Computed values

According to HSE06+D3, GaIn7Se4S4 (P3m1) has a calculated VBM–CBM gap of 1.46 eV.
At the LDA level, KSrBi intermetallic (P4/nmm) shows a calculated VBM–CBM gap of 0.70 eV.
According to HSE06+D3, PtSn2S3Se3 (P3m1) (under biaxial strain of -0.8% in the (0001) plane) has a calculated VBM–CBM gap of 1.07 eV.
At the HSE06 level, AlIn3N2As2 (Pm) shows a calculated VBM–CBM gap of 0.00 eV.
At the PBEsol level, InBPSb (P3m1) (-3.6% uniaxial deformation along [1-100], cell otherwise fixed) shows a calculated VBM–CBM gap of 0.00 eV.
At the TASK level, the sodium gallium iodide Na3GaI4 (I4/mmm) shows a calculated VBM–CBM gap of 3.18 eV.
According to rev-vdW-DF2, Ga4SSeTe4 (R3m) (in the Sb4SSeTe4 lattice) has a calculated VBM–CBM gap of 0.00 eV.
According to MN12-SX, Ge2S3H2 (R-3) has a calculated VBM–CBM gap of 3.20 eV.
At the HSE06 level, Si7Ge2Sn5 (R3m) shows a calculated VBM–CBM gap of 0.40 eV.
According to HSE06, BiAlO3 (R3m) has a calculated VBM–CBM gap of 4.14 eV.
According to SCAN, C12H10Cl2HgN2O4 (P-1) (under biaxial strain of -1.5% in the (001) plane) has a calculated VBM–CBM gap of 2.68 eV.
According to HISS, C16H24B2P2 (P-1) has a calculated VBM–CBM gap of 5.41 eV.
When unstrained Ca3Ti2O7 (Cmc21) is measured, the band gap is 3.94 eV (single crystal, 300 K, optical absorption). At the HSE06 level, Ca3Ti2O7 (Cmc21) (+1.5% biaxial strain in the (001) plane, other dimensions held) shows a calculated VBM–CBM gap of 3.95 eV.
According to AM05, NiLiC2O6 (R-3) has a calculated VBM–CBM gap of 0.00 eV.
At the HSEsol level, Ni3Sb2 (Ibam) shows a calculated VBM–CBM gap of 0.00 eV.
According to HSE12s, Sn2GeSeTe2 (P3m1) (-2% biaxial strain in the (0001) plane) has a calculated VBM–CBM gap of 0.22 eV.
According to optB88-vdW, MgTa2Pt4Zn intermetallic (R-3m) (in the MgHf2Pt4Zn lattice) has a calculated VBM–CBM gap of 0.00 eV.
According to HSE06, Nb3Cr intermetallic (C2/m) has a calculated VBM–CBM gap of 0.00 eV.
In the lab, unstrained Ba3In2O6 (tetragonal, I4/mmm) shows a band gap of 2.8 eV (powder). At the HSE06 level, Ba3In2O6 (I4/mmm) (-2.4% biaxial strain in the (001) plane) shows a calculated VBM–CBM gap of 2.25 eV.
According to PBEsol, the indium gallium arsenide In2GaAs3 (C2/m) (at p = 4 GPa) has a calculated VBM–CBM gap of 0.00 eV.
When BiNiO3 (triclinic distorted perovskite, P-1) is measured, the band gap is 1.1 eV (powder, soft X-ray emission and absorption). At the optB88-vdW level, the bismuth nickel oxide BiNiO3 (R3m) shows a calculated VBM–CBM gap of 0.00 eV.
According to r²SCAN, the mercury zinc telluride Hg2Zn3Te5 (I-4m2) (under biaxial strain of +1.5% in the (001) plane) has a calculated VBM–CBM gap of 0.59 eV.
At the HSE06+D3(BJ) level, Ta4Ti4TeSe3 (I4mm) shows a calculated VBM–CBM gap of 0.00 eV.
According to HSE12s, Ta7Pt6 intermetallic (R-3m) has a calculated VBM–CBM gap of 0.00 eV.